Simulation summary

HSE06 run on ordered Cd0.75Hg0.25Te (P3m1, no. 156) finished: computed width of the largest electronic gap close to EF = 0.954 eV, computed occupied-unoccupied gap = 0.954 eV; vs experimental value: Cd0.75Hg0.25Te (alloy, F-43m): optical gap = 1.03 eV (film, electrodeposited, annealed at 300 C, optical absorption)
DD-PBE0 run on AlNaSe2 (C2/m, no. 12) finished: computed width of the largest electronic gap close to EF = 4.617 eV, computed occupied-unoccupied gap = 4.617 eV
HSE06 run on Ga5AlN5As (P3), neutral Ga vacancy (site 3 of 3), 36-atom cell finished: computed width of the largest electronic gap close to EF = 1.445 eV, computed occupied-unoccupied gap = 0.204 eV, total magnetic moment per cell = 3 μB, maximum site-projected spin moment = 0.585 μB
SOGGA11-X run on ZrAgYS4 (Imma, no. 74), selenium incorporated on the sulfur sublattice (next to 1 Ag, 2 Y and 1 Zr), sublattice concentration 1/16 finished: computed width of the largest electronic gap close to EF = 3.158 eV, computed occupied-unoccupied gap = 3.158 eV
HSE06 run on ordered Mg0.375Cd0.625Te (Pm, no. 6), neutral vacant magnesium site (site 3 of 3), supercell size: 32 atoms finished: computed width of the largest electronic gap close to EF = 1.153 eV, computed occupied-unoccupied gap = 0.422 eV, total magnetic moment per cell = 2 μB, maximum site-projected spin moment = 0.400 μB
r²SCAN run on anatase (titania), hydrogen incorporated on the oxygen sublattice, sublattice concentration 1/20 finished: computed width of the largest electronic gap close to EF = 2.693 eV, computed occupied-unoccupied gap = 0.000 eV; vs experimental value: undoped TiO2 (anatase, I41/amd): band gap = 3.3 eV (298 K, stated as direct)
HSE06 run on Y2SrF8 (C2, no. 5), chlorine incorporated on the fluorine sublattice (site 3 of 4), sublattice concentration 1/24 finished: computed width of the largest electronic gap close to EF = 8.137 eV, computed occupied-unoccupied gap = 8.137 eV
PBEsol run on lanthanum chromium oxide (LaCrO3) (R-3c, no. 167), tin incorporated on the chromium sublattice, sublattice concentration 1/8 (remark: doubtful: the moment doesn't fit the electron count, so bands are partly filled on this k-mesh) finished: computed width of the largest electronic gap close to EF = 1.181 eV, computed occupied-unoccupied gap = 0.000 eV; vs experimental value: undoped LaCrO3 (orthorhombic, Pnma): optical gap = 3.4 eV (optical measurement)
HSE06 run on wurtzite indium(III) arsenide, hafnium incorporated on the indium sublattice, sublattice concentration 1/18 finished: computed width of the largest electronic gap close to EF = 0.648 eV, computed occupied-unoccupied gap = 0.000 eV; vs experimental value: InAs (wurtzite, P63mc): band gap = 0.48 eV (nanostructure, 10 K, polarized photocurrent spectroscopy)
HSE06+D3(BJ) run on AlGa7TeSe7 (P3m1, no. 156) finished: computed width of the largest electronic gap close to EF = 1.470 eV, computed occupied-unoccupied gap = 1.470 eV
LDA run on LuKO2 (P63/mmc, no. 194) finished: computed width of the largest electronic gap close to EF = 3.585 eV, computed occupied-unoccupied gap = 3.585 eV
r²SCAN+rVV10 run on AgNCO (P21/m, no. 11), palladium incorporated on the silver sublattice, sublattice concentration 1/8 finished: computed width of the largest electronic gap close to EF = 1.926 eV, computed occupied-unoccupied gap = 1.077 eV
r²SCAN run on Cd4HfSnO8 (P2/m), neutral Cd vacancy (site 2 of 2), 28-atom cell finished: computed width of the largest electronic gap close to EF = 1.893 eV, computed occupied-unoccupied gap = 0.081 eV
HSE06 run on lithium hexafluoroplumbate (Li2PbF6) (R3, no. 146), nickel incorporated on the lithium sublattice (site 1 of 2), sublattice concentration 1/8 (remark: doubtful: the moment doesn't fit the electron count, so bands are partly filled on this k-mesh) finished: computed width of the largest electronic gap close to EF = 2.934 eV, computed occupied-unoccupied gap = 0.000 eV, total magnetic moment per cell = 2 μB, maximum site-projected spin moment = 1.793 μB
HSE06 run on platinum triiodide (PtI3) (C2/c, no. 15), palladium incorporated on the platinum sublattice (6-fold site), sublattice concentration 1/8 finished: computed width of the largest electronic gap close to EF = 0.837 eV, computed occupied-unoccupied gap = 0.837 eV
HSE06 run on Ga3Al4N7 (Cm) finished: computed width of the largest electronic gap close to EF = 4.263 eV, computed occupied-unoccupied gap = 4.263 eV
PBEsol run on yttrium fluoroselenide (YSeF) (Pnma, no. 62), neutral hydrogen interstitial, supercell size: 24 atoms (remark: doubtful: the moment doesn't fit the electron count, so bands are partly filled on this k-mesh) finished: computed width of the largest electronic gap close to EF = 1.044 eV, computed occupied-unoccupied gap = 0.000 eV
DD-RSH-CAM run on In2MgPo4 (I-4, no. 82) finished: computed width of the largest electronic gap close to EF = 0.993 eV, computed occupied-unoccupied gap = 0.993 eV
DD-r²SCANH run on beta-vanadia (P21/m, no. 11) finished: computed width of the largest electronic gap close to EF = 3.160 eV, computed occupied-unoccupied gap = 3.160 eV; vs experimental value: V2O5 (orthorhombic alpha-V2O5, Pmmn): optical gap = 2.47 eV (powder, UV-Vis absorption)
r²SCAN run on AlBAs2 (P-4m2, no. 115), silicon incorporated on the boron sublattice, sublattice concentration 1/8 finished: computed width of the largest electronic gap close to EF = 0.687 eV, computed occupied-unoccupied gap = 0.000 eV
HSE06 run on GaIn3As3Sb (R3m, no. 160) finished: computed width of the largest electronic gap close to EF = 0.342 eV, computed occupied-unoccupied gap = 0.342 eV
PBEsol run on Al2Ga3P2As3 (Cm, no. 8), neutral vacant arsenic site (next to 3 Al and 1 Ga), supercell size: 30 atoms finished: computed width of the largest electronic gap close to EF = 0.475 eV, computed occupied-unoccupied gap = 0.000 eV
HSE06 run on ScLuB2O6 (R-3, no. 148), neutral vacant scandium site, supercell size: 40 atoms finished: computed width of the largest electronic gap close to EF = 5.039 eV, computed occupied-unoccupied gap = 0.000 eV, total magnetic moment per cell = 3 μB, maximum site-projected spin moment = 0.349 μB
PBEsol run on SnHgBaS4 (Ama2, no. 40), gallium incorporated on the tin sublattice, sublattice concentration 1/4 finished: computed width of the largest electronic gap close to EF = 1.830 eV, computed occupied-unoccupied gap = 0.000 eV; vs experimental value: undoped SnHgBaS4 (Ama2): band gap = 2.77 eV (powder)
HSE06 run on Zn4CdMgS6 (R3, no. 146), neutral vacant cadmium site, supercell size: 48 atoms finished: computed width of the largest electronic gap close to EF = 2.788 eV, computed occupied-unoccupied gap = 0.148 eV, total magnetic moment per cell = 2 μB, maximum site-projected spin moment = 0.316 μB
HISS run on K2CsBr3 (P-3m1, no. 164), neutral vacant bromine site (next to 3 Cs and 3 K), supercell size: 24 atoms finished: computed width of the largest electronic gap close to EF = 4.766 eV, computed occupied-unoccupied gap = 0.360 eV, total magnetic moment per cell = 1 μB, maximum site-projected spin moment = 0.028 μB
DSH run on Rb2TeN2 (C2/c, no. 15) finished: computed width of the largest electronic gap close to EF = 3.591 eV, computed occupied-unoccupied gap = 3.591 eV
r²SCAN+rVV10 run on Pb6SeTe5 (Pmmm, no. 47), neutral vacant lead site (site 2 of 4), supercell size: 24 atoms finished: computed width of the largest electronic gap close to EF = 0.859 eV, computed occupied-unoccupied gap = 0.000 eV
HSE06 run on MgLa2GeO6 (R-3) finished: computed width of the largest electronic gap close to EF = 6.201 eV, computed occupied-unoccupied gap = 6.201 eV
r²SCAN0 run on SnZrS2Se2 (C2/m, no. 12), platinum incorporated on the tin sublattice, sublattice concentration 1/6 finished: computed width of the largest electronic gap close to EF = 1.563 eV, computed occupied-unoccupied gap = 1.563 eV
MN12-SX run on KPO2H2 (C2/c, no. 15) finished: computed width of the largest electronic gap close to EF = 6.425 eV, computed occupied-unoccupied gap = 6.425 eV
HSE06 run on cubic BAs (F-43m), Cd substituting for B, 1 in 27 finished: computed width of the largest electronic gap close to EF = 1.319 eV, computed occupied-unoccupied gap = 0.000 eV; vs experimental value: undoped BAs (zincblende, F-43m): band gap = 1.83 eV (single crystal, UV-Vis transmission)